According to rev-vdW-DF2, Sn3Ge5Se8 (Cm) (Cm order with 75% unlike pairs) has an E_f of -0.3 eV atom⁻¹.
At the r2SCAN level, ordered In0.8Ga0.2Sb (R-3m, No. 166) shows a DOS near E_F (about ±0.2 eV) of 0.570 states/eV per atom.
At the PET-OMat-S+D3(BJ) (machine-learned potential) level, SiH4 (I-43m, No. 217) shows a B_0 of 8 GPa. In the lab, SiH4 (phase not stated) shows a bulk modulus of 7.8 GPa.
According to r2SCAN, SmNiRuGe2 (samarium nickel ruthenium germanide) (I-4m2, No. 119) has a magnetic moment per atom of 1.1 μB/atom.
According to SCAN+rVV10, φ-AgIn2 (I4/mcm, No. 140) ([001] axis strained uniaxially by +1.5%) has a DOS near E_F (about ±0.2 eV) of 0.375 states/eV per atom.
According to PET-OMat-S (machine-learned potential), PbMg4Se2Te3 (I-4m2, No. 119) has a min. optical phonon freq. at Γ (imag. as negative) of 13.30 cm^-1.
At the rVV10 level, C6H8N2O2Te (P21/c) shows an average volume per atom of 10 A^3/atom.
At the PBEsol level, KMnBiCl6 (potassium manganese bismuth chloride) (P312, No. 149) shows a D_calc of 3.187 g/cm3, a mean NN distance of 2.601 Å, a cell length a of 6.789 Å, a length of lattice vector c of 6.732 Å and an average of the 6 shortest interatomic distances from the K site of 3.145 Å.
At the PBEsol+DMFT level, intermetallic FePd4Ni4 (C2/m, No. 12) ((100) plane strained biaxially by -2%) shows a largest long-lived d-shell local moment in the paramagnetic state of 2.854 μB and a highest instantaneous on-site magnetic moment of the d electrons of 2.990 μB.
At the PBEsol level, ordered CoSbSe0.25S0.75 (R3, No. 146) shows an average volume per atom of 16 A^3/atom.
At the r2SCAN level, cubic double perovskite Ba2BiTaO6 shows an E_f of -2.8 eV atom⁻¹.
According to GW (G0W0@HSE06), Sn2Mg2SSe3 (P3m1) (on the lattice of Pb2Mg2SSe3) has a calculated direct gap E_g,dir of 2.267 eV.
At the LDA level, TiTa5Ge3 (titanium tantalum germanide) (R3, No. 146) ((0001) biaxial strain, ε_∥ = +1.6%, ε_⊥ = 0) shows a DOS near E_F (about ±0.2 eV) of 0.483 states/eV per atom.
At the PBE0 level, Pb4GeSe3Te2 (R-3m) shows an average volume per atom of 30 A^3/atom.
According to r2SCAN, SrCaIrPtSn4 (Amm2, No. 38) has an average volume per atom of 24 A^3/atom.
At the r²SCAN+rVV10 level, Mo3S2Te4 (P3m1, No. 156) (same cell size and shape as Sn3S2Te4) shows a mean NN distance of 2.683 Å and an average of the 6 shortest interatomic distances from the Mo site of 2.727 Å.
At the PBEsol+DMFT level, intermetallic Ru7Ag (Fmm2, No. 42) (same cell size and shape as Co7Ag) shows a calculated band gap E_g of 0.0 eV.
At the PBEsol level, YB12 (yttrium boride) (Fm-3m, No. 225) shows a DOS near E_F (about ±0.4 eV) of 0.076 states/eV per atom.
According to HSE06, Mn2AlB2 MAB phase (Cmmm, No. 65) (moments aligned in the same direction) has a DOS near E_F (about ±0.4 eV) of 0.120 states/eV per atom, a spin polarization around the Fermi energy of 67.97 % and a largest local magnetic moment (spin contribution) of 0.600 μB. Experimentally, Mn2AlB2 (Cmmm) has an ordered moment of 0.71 μB (for Mn, 1.6 K, neutron powder diffraction).
At the r2SCAN level, Au3Cu (Pm-3m) (+2% biaxial strain in the (111) plane, other dimensions held) shows a mean biaxial stress (tension positive) of 5.862 GPa.
At the LC-ωPBE level, Pb2MnWO6 (lead manganese tungsten oxide) (P2_1/c, No. 14) (remark: not the ground state; doubtful) shows a magnetic moment per atom of 0.5 μB/atom.
At the optB88-vdW level, layered LiTiS2 (P-3m1) shows a DOS near E_F (about ±0.4 eV) of 0.478 states/eV per atom.
According to r2SCAN, intermetallic RuIr (P-3m1, No. 164) ((0001) plane strained biaxially by -1%) (remark: doubtful: the average over energy may be far from the value at the Fermi level itself, and can even change the other way) has a DOS near E_F (about ±0.2 eV) of 0.843 states/eV per atom.
According to HSE06, ordered Ba0.25Ca0.75O (Cmmm, No. 65) has a calculated band gap E_g of 4.3 eV.
According to r2SCAN, CuV2O6 (copper vanadium oxide) (P-1, No. 2) ([001] axis strained uniaxially by +1%) (remark: doubtful) has a hole effective mass (harmonic mean over directions) of 3.877 m_0.
At the LDA level, 8H-SiC (strained +5.4% in shear between [11-20] and [1-100]) shows a strong-absorption onset (α = 10 μm⁻¹) of 4.539 eV, a reflectivity at 589 nm of 22.89 %, a RI at 589 nm of 2.835, an extinction coefficient at 589 nm of 0.000, a RI at 193 nm of 3.987 and an extinction coefficient at 193 nm of 2.096. Measurements on unstrained SiC (moissanite, P63mc) find a refractive index of 2.69 (single crystal).
According to r2SCAN, intermetallic Mn2Pd3Al (P4mm, No. 99) ((101)-layered antiferromagnetic order) has a magnetic moment per atom of 0.0 μB/atom.
At the PBEsol level, NaSbSe2 (R-3m, No. 166) shows an average volume per atom of 25 A^3/atom.
According to PBEsol, Ba3SnS4 (barium tin sulfide) (Pmm2, No. 25) has a hole effective mass (harmonic mean over directions) of 0.459 m_0, a polycrystalline shear modulus in the Voigt-Reuss-Hill approximation of 19.40 GPa, a polycrystalline Young's modulus (Hill) of 50.46 GPa, a Voigt-Reuss-Hill Poisson ratio ν_VRH of 0.300 and an aggregate compressional wave velocity V_P of 3.867 km/s.
According to HSE06, IrNi2Si4 (iridium nickel silicide) (R-3m, No. 166) has a DOS near E_F (about ±0.2 eV) of 0.231 states/eV per atom, a polycrystalline shear modulus in the Voigt-Reuss-Hill approximation of 70.14 GPa, a polycrystalline Young's modulus (Hill) of 186.3 GPa, an elastic stiffness coefficient c11 of 253.0 GPa, an elastic stiffness coefficient c12 of 180.3 GPa and an elastic stiffness coefficient c13 of 94.33 GPa.
According to r2SCAN, intermetallic FeCo5 (Cmmm, No. 65) has a B_0 of 207 GPa.
According to r2SCAN, Ir2Pt7 (P-31m) has a DOS near E_F (about ±0.2 eV) of 1.587 states/eV per atom, a polycrystalline shear modulus in the Voigt-Reuss-Hill approximation of 87.85 GPa, a polycrystalline Young's modulus (Hill) of 239.7 GPa, an elastic stiffness coefficient c11 of 410.1 GPa, an elastic stiffness coefficient c12 of 249.0 GPa and an elastic stiffness coefficient c13 of 224.0 GPa.